Calculated properties

Within PBEsol, TaNi5 (Cmmm) (-0.75% biaxial strain in the (001) plane) (remark: without LO-TO splitting) is found to have an ω_max(Γ) of 283 cm-1.

Within PBEsol, Sr₃V₂O₈ (R3̄m) (under biaxial strain of -2.4% in the (0001) plane) (remark: without LO-TO splitting) is found to have an ω_max(Γ) of 892 cm-1.

AuAlS2 (I4/mcm) (on the lattice of InAlS2) was studied in PBEsol (remark: without LO-TO splitting), where its ω_max(Γ) equals 465 cm-1.

YZn (Cmcm) (on the lattice of YAl) was studied in HSE06 (remark: doubtful: it relaxed to a cell whose proportions differ from the given one's by over 8%; without LO-TO splitting), where its ω_max(Γ) equals 167 cm-1.

Within PBEsol, RuS2 (P42/mnm) (remark: without LO-TO splitting) is found to have an ω_max(Γ) of 483 cm-1.

KInH₂F₄ (I422) was studied in vdW-DF2 (remark: without LO-TO splitting), where its ω_max(Γ) equals 1310 cm-1.

B₂NP (R3m) (under biaxial strain of +0.75% in the (0001) plane) was studied in SevenNet-l3i5 (machine-learned potential) (remark: without LO-TO splitting), where its ω_max(Γ) equals 1052 cm-1.

GeGaSbSe (P3m1) was studied in BEEF-vdW (remark: without LO-TO splitting), where its ω_max(Γ) equals 276 cm-1.

Within PBEsol, Co₂Ir (P6̄m2) (remark: not the ground state; without LO-TO splitting) is found to have an ω_max(Γ) of 286 cm-1.

Within r2SCAN+D3(BJ), C₃BrN (P2₁/m) (remark: doubtful: it relaxed to a cell whose proportions differ from the given one's by over 8%; without LO-TO splitting) is found to have an ω_max(Γ) of 2309 cm-1.

Within r2SCAN, LaPtGe₂As (I4mm) (remark: without LO-TO splitting) is found to have an ω_max(Γ) of 219 cm-1.

Within PET-MAD-S 1.6 (machine-learned potential), V₄Pd (I4/mmm) (remark: without LO-TO splitting) is found to have an ω_max(Γ) of 294 cm-1.

Within PBEsol, HfZn₂Ge (P4/mmm) (remark: without LO-TO splitting) is found to have an ω_max(Γ) of 218 cm-1.

Within r2SCAN, BaMgAl₃ (I4̄m2) (+2% strain along [100], no Poisson relaxation) (remark: without LO-TO splitting) is found to have an ω_max(Γ) of 303 cm-1.

BeHF (I212121) (-1% biaxial strain in the (100) plane) was studied in PBEsol (remark: without LO-TO splitting), where its ω_max(Γ) equals 2017 cm-1.

Within SevenNet-0 (machine-learned potential), PtNi₄ (I4/m) (remark: without LO-TO splitting) is found to have an ω_max(Γ) of 230 cm-1.

ordered SrAgP₀.₅As₀.₅ (P6̄m2) (pressure: 3 GPa) was studied in r2SCAN (remark: without LO-TO splitting), where its ω_max(Γ) equals 238 cm-1.

Within r2SCAN, Mg₃BN₃ (P4/mmm) (remark: without LO-TO splitting) is found to have an ω_max(Γ) of 1778 cm-1.

Within rVV10, WMo2S5Te (P3m1) (remark: without LO-TO splitting) is found to have an ω_max(Γ) of 433 cm-1.

Cu₂NiSiO₄ (P2/m) (+1.6% uniaxial strain parallel to [001]) was studied in r2SCAN (remark: without LO-TO splitting), where its ω_max(Γ) equals 777 cm-1.

ordered Ta₄Al₀.₅Ga₀.₅Ge (P422) (under biaxial strain of -1.2% in the (001) plane) was studied in r2SCAN (remark: without LO-TO splitting), where its ω_max(Γ) equals 415 cm-1.

ilmenite-type MgGeO₃ (R3̄) (-3% uniaxial strain parallel to [0001]) was studied in r2SCAN (remark: without LO-TO splitting), where its ω_max(Γ) equals 732 cm-1. In the lab, unstrained MgGeO3 (R-3) shows a highest zone-centre phonon of 722 cm⁻¹ (powder, Raman and infrared spectroscopy).

MgZr3N (Pmmm) (-3.6% biaxial strain in the (100) plane) was studied in PBEsol (remark: without LO-TO splitting), where its ω_max(Γ) equals 683 cm-1.

Ta₂Sn (P6₃/mmc) was studied in PET-OMat-S (machine-learned potential) (remark: without LO-TO splitting), where its ω_max(Γ) equals 203 cm-1.